Calculated properties

crystal; space group; system; measured; theory; remark; result
CoAg2Ni6Cu6 intermetallic; Fmm2; pressure: 2 GPa; -; DFT (PBEsol); -; "lattice parameter a 3.610 Å; b-axis lattice constant 10.84 Å; lattice constant c 17.61 Å; ρ_calc 9.718 g cm⁻³; avg. NN distance rNN 2.451 Å; distance from silver to the closest atom in its first coordination shell 2.520 Å"
scandium gallium aluminum nitride (Sc2GaAlN4); P4mm; -; -; HLE17; doubtful; conduction-band effective mass 0.34 m0
barium strontium titanium oxide (Ba2SrTi3O9); Amm2; -4.5% biaxial strain parallel to (010), zero out-of-plane strain; -; DFT (PBEsol); doubtful; harmonic mean of the directional hole effective masses 1.099 m0
indium vanadium oxide (In3VO7); R3m; +2% biaxial strain parallel to (0001), zero out-of-plane strain; -; HSE06 hybrid DFT; -; calculated band gap 4.02 eV
Ru2CuAl6 intermetallic; C2/m; pressure: 10 GPa; -; SCAN; -; electronic density of states near the Fermi level (within about 0.2 eV) 0.179 states/eV per atom
copper vanadium oxide (CuV3O8); C2/m; -1% (010) biaxial strain; -; r2SCAN meta-GGA; -; "lattice parameter a 8.152 Å; b-axis lattice constant 5.589 Å; lattice constant c 6.296 Å; ρ_calc 3.996 g cm⁻³; avg. NN distance rNN 1.732 Å; distance from copper to the closest atom in its first coordination shell 1.879 Å"
NbRu5CoAl5; I-4m2; -; -; rSCAN; doubtful: it includes the strain energy of another functional's geometry; E_f -0.68 eV/atom
barium manganese indium oxide (BaMn4InO7); F-43m; -; -; r2SCAN meta-GGA; -; V/N 14.1 Å3/atom
strontium yttrium fluoride (SrYF5); C2/c; -; -; BLYP; -; conduction-band effective mass 0.90 m0
Sc5Pt4Sn intermetallic; P4/mmm; +2.4% strain along the [100] axis, no transverse cell relaxation; -; r2SCAN meta-GGA; doubtful; strain energy per atom 4.264 meV/atom
ZrCdAl2 intermetallic; P4/mmm; -; -; DFT-LDA; -; softest optical mode frequency at q = 0 (negative if unstable) 127.6 1/cm
sodium tantalum vanadium sulfide (Na2TaVS4); P-6; -; -; DFT-LDA; doubtful: it includes the strain energy of another functional's geometry; energy relative to the ordered P-6m2 structure -0.513 meV/atom
AgCaTeF; P4/nmm; +0.5% [001] uniaxial strain; -; r2SCAN meta-GGA; -; "strain energy per atom 0.048 meV/atom; applied uniaxial stress (σ > 0 for tension) 0.252 GPa"
titanium niobium antimonide (TiNbSb); P4/nmm; -; -; DFT (PBEsol); -; "polycrystalline shear wave velocity 3.204 km s⁻¹; ΘD (elastic) 403.8 K"
ε-TeI4; -; +1.5% [001] uniaxial strain; -; DFT-LDA; -; conduction-band effective mass 1.18 m0
Ba2SrCu3As3; R32; -0.5% uniaxial strain along [11-20]; -; PET-OMat-S (machine-learned potential); -; V/N 24.7 Å3/atom
Hf2TaMn3 intermetallic; R-3m; -; -; optPBE-vdW; -; V/N 15.7 Å3/atom
KSrCO3F; P-6m2; -; optical gap 6.36 eV (single crystal, UV transmission cut-off wavelength); HSE06@PBE; -; calculated band gap 6.00 eV
MgTiAg4; Cmmm; -; -; HSE12; without LO-TO splitting; highest Γ-point phonon frequency 249 1/cm
TaLaMgBaO6; F-43m; -; -; DFT (PBEsol); -; calculated band gap 3.26 eV
CrAg3 intermetallic; Pm-3m; -; -; r2SCAN meta-GGA; -; magnetic moment 1.16 μB per atom
C3Se8; P-1; pressure: 1 GPa; -; rev-vdW-DF2; -; calculated band gap 0.77 eV
vanadium indium nitride (V3InN); Cmcm; -; -; r2SCAN meta-GGA; -; "ρ_calc 6.938 g cm⁻³; avg. NN distance rNN 2.140 Å; lattice parameter a 3.054 Å; b-axis lattice constant 11.22 Å; lattice constant c 7.870 Å; In-site bond length averaged over the 8 nearest neighbours 2.813 Å"
LaFeO3; Imma; -; -; HSE06 hybrid DFT; doubtful: it includes the strain energy of another functional's geometry; E − E(P4/mbm) -34.41 meV/atom
C6H5IN2; P-1; -; -; rVV10; -; softest optical mode frequency at q = 0 (negative if unstable) 29.97 1/cm
tantalum oxide (TaO2); I41/amd; -; TaO2 (I41/a): volume 11.31 Å³/atom (diffraction); DFT (PBEsol); -; V/N 11.6 Å3/atom
BiCa3ClBr2; P4/mmm; -; -; SevenNet-0+D3(BJ) (machine-learned potential); -; "G_Hill 13.57 GPa; isotropic Young's modulus in the Voigt–Reuss–Hill (VRH) scheme 36.10 GPa; elastic stiffness c11 81.25 GPa; elastic stiffness c12 14.02 GPa; elastic stiffness c13 12.63 GPa; elastic stiffness c33 77.72 GPa"
cadmium gold fluoride (CdAuF5); P-1; -; -; GW (G0W0@HSE06); -; calculated band gap 6.66 eV
Al5Ga3PAs7; Pm; -0.8% [001] uniaxial strain; -; DFT (PBEsol); -; conduction-band effective mass 0.13 m0
TiSb3P; Pm; +3% uniaxial strain along [010], other dimensions held; -; PET-OMAD-S (machine-learned potential); -; "strain energy per atom 4.964 meV/atom; applied uniaxial stress (σ > 0 for tension) 2.227 GPa"
Al3B3As4Sb2; P3m1; -; -; AM05; -; V/N 19.7 Å3/atom
Nb3Zr3N4O6; Amm2; -; -; MS-B86bl; -; calculated band gap 0.00 eV